{"compound": "NaTaN₂", "space_group": "Pmmn", "method": "r²SCAN+rVV10", "energy above competing phases [meV/atom]": 47}
{"compound": "dolomite (CaMg(CO₃)₂)", "experiment": "shear modulus 45.7 GPa (295 K, Voigt-Reuss-Hill average of measured elastic constants), Young's modulus 116.6 GPa (dolomite)", "method": "DFT (r2SCAN)", "shear modulus [GPa]": 48, "Young's modulus [GPa]": 123}
{"compound": "Na₂ScHf₂As₃S₂", "space_group": "I4/mmm", "method": "r²SCAN+rVV10", "bulk modulus [GPa]": 74}
{"compound": "YBCO-247 (Ba4Y2Cu7O14)", "method": "DFT (r2SCAN)", "net magnetic moment [μB per atom]": 0.00}
{"compound": "Cu₂MgZrO₄", "space_group": "Pbcm", "method": "DFT (r2SCAN)", "volume [Å³ per atom]": 12.6}
{"compound": "ZnTi₂O₂(AsO₄)₂", "space_group": "P2₁/c", "method": "r²SCAN+rVV10", "density-of-states mass of the electrons [mₑ]": 7.32, "density-of-states mass of the holes [mₑ]": 5.99, "electrons' least distance to the next band, among the states near their edge [eV]": 0.00, "electron mass in the lightest direction [mₑ]": 4.70, "electron mass in the heaviest direction [mₑ]": 10.81, "distance from the electrons' edge to the other spin's [eV]": 0.00}
{"compound": "Na₇GdBe₈AlO₄(AsO₄)₇", "space_group": "C2", "method": "DFT (r2SCAN)", "bulk modulus [GPa]": 67}
{"compound": "Ge₆AsN₇", "space_group": "P31c", "method": "DD-RSH-CAM", "calculated band gap by DD-RSH-CAM [eV]": 3.10}
{"compound": "MgGaPSe", "space_group": "R3m", "method": "hybrid DFT (HSE06)", "calculated least direct gap [eV]": 2.34, "calculated band gap with spin-orbit coupling [eV]": 2.29}
{"compound": "CaMg₇WO₄(SO₄)₇", "space_group": "P1", "method": "r²SCAN0", "density [g/cm³]": 3.40, "energy above competing phases [meV/atom]": 31}
{"compound": "In2HfI6", "space_group": "P21/c", "system": "Te on I's site", "method": "the study of a defect (r²SCAN+rVV10, against HSE06's band edges, with one trapped carrier's self-interaction removed)", "defect's formation energy in mid-gap, under the growth that favours it [eV]": 0.63}
{"compound": "ScHf₁₁N₁₆", "space_group": "P2", "method": "r²SCANh", "calculated band gap with spin-orbit coupling [eV]": 2.03, "density [g/cm³]": 12.31, "energy above competing phases [meV/atom]": 134}
{"compound": "La₂₃TcO₂₄(O₂)₁₂", "space_group": "Pm", "method": "DFT (r2SCAN)", "formation energy [eV per atom]": -3.02}
{"compound": "Li₂Pd₃AuH₃", "space_group": "P6̄2m", "method": "r²SCAN+rVV10", "volume [Å³ per atom]": 11.4}
{"compound": "La₃BN₃", "space_group": "P4/mmm", "method": "DFT-PBEsol", "net magnetic moment [μB per atom]": 0.00}
{"compound": "(110)-oriented Na₄Li₃Ba₈AgTe₈F₈ surface", "space_group": "P4̄2m", "method": "r²SCAN+rVV10", "surface energy [J/m²]": 0.69}
{"compound": "MnNi12Ga2Sb", "space_group": "I4/mmm", "method": "DFT (r2SCAN)", "largest atomic moment [μB]": 3.61, "magnetisation [T]": 0.50, "size of the spin polarisation at Fermi level [%]": 45, "lead of parallel spins over the best other order [meV per magnetic atom]": 265}
{"compound": "VMoC", "space_group": "P31m", "method": "DFT (r2SCAN)", "bulk modulus [GPa]": 288}
{"compound": "KGaSe₂", "space_group": "I4/mcm", "method": "hybrid DFT (HSE06)", "formation energy [eV per atom]": -1.06}
{"compound": "BaLaSb", "space_group": "I4/mmm", "method": "r²SCAN+rVV10", "remark": "the magnetic order is undecided", "net magnetic moment [μB per atom]": 0.26}
{"compound": "TaPt₉Ga₂", "space_group": "P3̄m1", "method": "DFT (r2SCAN)", "density [g/cm³]": 18.93, "energy above competing phases [meV/atom]": 10, "cohesive energy [eV/atom]": 5.98, "states at Fermi level [per eV per atom]": 0.37}
{"compound": "K₂SiTeO₆", "space_group": "R3", "method": "hybrid DFT (HSE06)", "calculated band gap [eV]": 5.14}
{"compound": "Ti₃W₂Si₃O", "space_group": "P6₃/mcm", "method": "DFT (r2SCAN)", "net magnetic moment [μB per atom]": 0.00}
{"compound": "beta-B₆O", "method": "TASK", "calculated band gap [eV]": 2.15}